Computed values

| Crystal | Space group | Theory | Calculated electronic band gap [eV] | measured |
|---|---|---|---|---|
| lithium triniobate (LiNb3O8) | C2/c | PBEsol+DMFT | 4.3 | LiNb3O8 (P21/c): band gap = 3.89 eV (powder, optical absorption edge) |